EAM (force field) run on Ni-Al compound NiAl [No. 198] finished: average volume per atom = 14 Å^3/atom; vs experiment: NiAl (Pm-3m): volume 11.96 Å³/atom (diffraction)